DFT results

Crystal  Method  Remark  Atomic volume [Å³/atom]  expt.
fluorite-type BaF2  DFT-PBE  doubtful  20.7  volume = 19.86 Å³/atom (diffraction)